Calculated properties

When unstrained La (Fm-3m) is measured, the volume is 37.03 Å³/atom (diffraction). Calculations on hexagonal close-packed lanthanum (-1.2% axial strain in the [11-20] direction) with r²SCAN+D3(BJ) yield an average volume per atom of 36.4 A^3/atom. With PET-OMat-S (machine-learned potential), we obtain for CdHgSSe (space group Pmm2) (+3.6% biaxial strain in the (001) plane) an average volume per atom of 28.9 A^3/atom. With DFT (PBE), we obtain for CoAgSi$_2$ (space group Pmn2$_1$) an average volume per atom of 15.2 A^3/atom. In the lab, NbCo2 (Fd-3m) shows a volume of 12.95 Å³/atom (diffraction). With DFT (PBE), we obtain for NbCo$_2$ (space group P6$_3$/mmc) (remark: doubtful) an average volume per atom of 12.8 A^3/atom. Calculations on Al2TeSe (space group R3m) with PBE+D3(BJ) yield an average volume per atom of 27.5 A^3/atom. Calculations on CrTaS2Se2 (space group P3m1) with r²SCAN+rVV10 yield an average volume per atom of 19.3 A^3/atom. With PET-OMat-S (machine-learned potential), we obtain for μ-Nb$_7$Co$_6$ (+1.5% biaxial strain parallel to (0001)) an average volume per atom of 14.7 A^3/atom. Experimentally, PdBi (P63/mmc) has a volume of 22.04 Å³/atom (diffraction). With DFT (r2SCAN), we obtain for PdBi (space group P6$_3$/mmc) an average volume per atom of 22.7 A^3/atom.